{"formula": "SrSi2", "sg": "P-3m1", "xc": "OFR2", "density of states N(E) averaged over approximately EF ± 0.2 eV [states/eV per atom]": 0.190, "mean carrier speed at the Fermi energy [10⁵ m/s]": 6.233, "energy relative to the I41/amd phase [meV per atom]": 1.18}
{"formula": "YZnAsO", "sg": "P4/nmm, no. 129", "case": "fixed LaZnAsO cell", "xc": "DD-PBE0", "computed Eg (direct) [eV]": 1.606, "observed": "unstrained YZnAsO (P4/nmm): band gap 1.9 eV (optical)"}
{"formula": "BeCd3S2Se2", "sg": "R3m, no. 160", "xc": "HSE", "average volume per atom [Å^3/atom]": 24}
{"formula": "SnGe3O8", "sg": "R-3, no. 148", "xc": "r²SCAN", "remark": "doubtful: the cell and its end members may not have kept one structure", "mixing energy relative to SnO2 and GeO2 in the Pa-3 structure [meV per atom]": -13.96}
{"formula": "Sc2CuAuC", "sg": "P4/mmm, no. 123", "case": "under 4 GPa", "xc": "PET-OMat-S (machine-learned potential)", "lowest q = 0 optical phonon frequency ν_opt (minus sign if imaginary) [cm⁻¹]": 59.31}
{"formula": "BaTiAs2", "sg": "P63/mmc, no. 194", "case": "+1.2% isotropic strain within the (0001) plane", "xc": "r²SCAN", "average volume per atom [Å^3/atom]": 25}
{"formula": "CsRb2Ir3Se6", "sg": "Cm, no. 8", "xc": "MACE-MPA-0 (machine-learned potential)", "incompressibility [GPa]": 55}
{"formula": "cadmium gallium oxide", "sg": "P-42m, no. 111", "xc": "SevenNet-l3i5 (machine-learned potential)", "remark": "without LO-TO splitting", "highest-frequency Γ mode without LO–TO splitting [cm⁻¹]": 640}
{"formula": "CrB-type YGe", "sg": "Cmcm, no. 63", "case": "-0.8% isotropic strain within the (001) plane", "xc": "GGA-PBEsol", "remark": "without LO-TO splitting", "highest-frequency Γ mode without LO–TO splitting [cm⁻¹]": 218}
{"formula": "lithium tetrachlorogallate", "sg": "I-4, no. 82", "xc": "MACE-MPA-0 (machine-learned potential)", "average volume per atom [Å^3/atom]": 30}
{"formula": "tantalum digermanide", "sg": "P6222, no. 180", "case": "under 10 GPa", "xc": "DFT-LDA", "average volume per atom [Å^3/atom]": 15, "observed": "TaGe2 (P6222) at ambient pressure: volume 15.79 Å³/atom (diffraction)"}
{"formula": "ZrPtGe", "sg": "F-43m, no. 216", "xc": "r2SCAN-L", "effective mass of electrons [m_0]": 1.14}